{"compound": "K2CoVF8", "space_group": "Cmme", "method": "r2SCAN", "total magnetic moment per atom [μB per atom]": 0.4}
{"compound": "CdI2-type hafnium(IV) selenide", "method": "GW (G0W0@PBE)", "computed direct band gap [eV]": 2.222, "measured": "smallest direct gap = 2.02 eV (1T, reflectivity)"}